Within GGA-PBEsol, Mg26O25 [Pmmm] is found to have an E_f of -2.60 eV atom⁻¹.
NaInP2S6 [R3] was studied in r2SCAN+rVV10, where its incompressibility equals 26 GPa.
GdFeSc30Te16S32 [Pmm2] was studied in HSE, where its calculated energy gap equals 1.33 eV.
The (001) surface of PbLaBi4OSe8 [Cm] was studied in r²SCAN (remark: on the first side of (001), O next to La, H to O), where its final-state energy for H2O dissociation onto adjacent sites (r2SCAN) equals -0.51 eV.
CdZn3(NH2)2F6 [Pmn2_1] was studied in HSE, where its E_f equals -1.53 eV atom⁻¹.
A neutral N vacancy in LaHf2N4 [Pnma] was studied in r²SCAN, where its total magnetic moment change ΔM upon vacancy formation equals -4.97 Bohr magnetons.
CaIrO3 [P2_1/m] was studied in r²SCAN, where its highest magnetic moment on any atom equals 0.46 Bohr magnetons, its net magnetization equals 0.20 T, its absolute DOS spin polarization at E_F equals 84 % and its magnetic energy difference ΔE = E_other − E_FM (lowest-energy other order) equals 6 meV per magnetic atom. In experiments on CaIrO3 (Cmcm), the saturation moment per atom is 0.008 μB (polycrystal, 5 K, SQUID magnetometry).
CoNiSn3 [Pnnm] was studied in r²SCAN, where its E_f equals -0.02 eV atom⁻¹.
MnP-type RhSb(0 1 1) was studied in r²SCAN, where its surface energy per unit area equals 0.86 J m-2.
LiMgB15C3N12(0001) [P-3] was studied in r²SCAN, where its surface energy per unit area equals 0.06 J m-2.
Ba2Pt2ZnIn [P-4m2] was studied in r²SCAN, where its incompressibility equals 47 GPa.
Within r²SCAN, KBiO2 [C2/c] is found to have a calculated direct band gap of 2.15 eV.